Formula, Symmetry, Case, Theory, Remark, Result, measured
CdZn2SSe2, Cm, "+1% uniaxial strain along [100], other dimensions held", HSE06@PBE, -, calculated band gap 1.81 eV, -
gamma-AlTi, -, -1.2% biaxial strain parallel to (100), MEAM (force field), -, strain energy 3.557 meV atom⁻¹; average in-plane stress (σ_xx + σ_yy)/2 (tensile > 0) -2.856 GPa, -
ordered Zr0.5Ti0.5O2, No. 11, -, SCAN, doubtful: it includes the strain energy of another functional's geometry, enthalpy of formation -3.55 eV per atom, "ZrTiO4 (alloy, Pbcn): formation enthalpy -2024 kJ/mol (298.15 K, oxide-melt solution calorimetry)"
Zr3Hf2S7Se3, No. 156, -, GLLB-SC, -, calculated smallest valence-to-conduction band gap at the same k-point 1.828 eV, -
BTiN2Cl, I-4m2, -, PET-MAD-S 1.6 (machine-learned potential), -, c11 140.4 GPa; c12 158.1 GPa; c13 91.54 GPa; c33 317.9 GPa; c44 0.39 GPa, -
Mo2WN3, No. 12, under uniaxial strain of +2.4% in the [001] direction, DFT (PBEsol), -, V/N 9.9 Å³ per atom, -
ZnO, -, "sheet, ε_biax = +3% in plane", DFT (r2SCAN), -, strain energy 40.05 meV atom⁻¹; average in-plane stress (tensile positive) 4.920 N/m, -
Zn2HgSeTe2, No. 156, at a pressure of 6 GPa, DFT (PBEsol), -, ΔV/V -9.315 %, -